LaCo2SbAs (Fmm2) / DFT-PBEsol / magnetization M 0.3 μ_B/atom
SrPdMnSi2 (F222) / PBEsol+DMFT / largest local d moment surviving at long times in the paramagnet 2.382 μ_B / largest instantaneous d-shell magnetic moment 2.892 μ_B
zirconium ditelluride (ZrTe2) (R-3m), +2.4% strain applied along the [11-20] axis / HSE06+D3(BJ) / density of states N(E) averaged over approximately EF ± 0.2 eV 0.183 states/eV per atom / mean Fermi speed 5.637 10⁵ m/s / energy relative to the unstrained structure 3.864 meV atom⁻¹ / axial stress under uniaxial loading (tensile positive) 1.777 GPa
cesium triiodide (CsI3) (R-3m) / MACE-MPA-0 (machine-learned potential) / atomic volume 52 Å³ per atom; vs experiment: CsI3 (Pnma): volume 47.45 Å³/atom (diffraction)
TlK2AsCl6 (R3), under biaxial strain of +0.8% in the (11-20) plane / DFT-r2SCAN / calculated electronic band gap 2.5 eV
AlGa3In3As7 (R3m) / DFT (LDA) (remark: doubtful: it includes the strain energy of another functional's geometry) / ΔEf -0.3 eV/atom
AlB3N4 (P-43m), -1.5% strain applied along the [111] axis / DFT-HSE06 / calculated electronic band gap 4.9 eV
CuRu2Hf3 (P4/mmm) / DFT-HSE06 / softest optical mode frequency at q = 0 (negative if unstable) 70.96 cm-1
InGa5P6 (P3m1) / DFT-r2SCAN (remark: without LO-TO splitting) / highest Γ-point phonon frequency 390 cm-1
SnPb3S3Se (R3m) / HISS / calculated electronic band gap 0.6 eV
MgCN2 (Pnma), at 6 GPa / DFT-PBEsol / softest optical mode frequency at q = 0 (negative if unstable) 112.2 cm-1 / lattice thermal conductivity at 300 K, averaged over x, y and z 20.49 W/m·K / average lattice thermal conductivity of the isotopically pure crystal at 300 K 21.18 W/m·K
TiWNbC3 (P3m1) / WC / ΔEf -0.6 eV/atom